DFT results

We ran DFT (r2SCAN) on SrMnCuAs2 (space group I-4m2) and found that its shear modulus is 26.0 GPa, its Young's modulus is 68.0 GPa, its Poisson ratio is 0.31, its density is 5.74 g/cm³, its hydrostatic bulk modulus is 58.5 GPa and its universal anisotropy index is 0.78.
We ran DFT (r2SCAN) on clinopyroxene ZnSiO3 (space group C2/c) and found that its shear modulus is 51.9 GPa, its Young's modulus is 130 GPa, its Poisson ratio is 0.25, its density is 4.24 g/cm³, its hydrostatic bulk modulus is 68.4 GPa and its universal anisotropy index is 1.5. Experimentally, ZnSiO3 (C2/c) has a bulk modulus of 73.9 GPa (single crystal, single-crystal X-ray P-V data to 1.92 GPa). Experimentally, ZnSiO3 (ilmenite, R-3) has a density of 5.253 g/cm³ (X-ray density, powder X-ray diffraction).
We ran r2SCAN+U on SrMn2O6 (space group P-31m) and found that its shear modulus is 33.4 GPa, its Young's modulus is 90.5 GPa, its Poisson ratio is 0.35, its density is 4.31 g/cm³, its hydrostatic bulk modulus is 96.0 GPa and its universal anisotropy index is 3.2.
When Pt2VGe (space group Pmma) is calculated with DFT (r2SCAN), the shear modulus is 74.7 GPa, the Young's modulus is 197 GPa, the Poisson ratio is 0.32, the density is 13.8 g/cm³, the hydrostatic bulk modulus is 178 GPa and the universal anisotropy index is 0.35.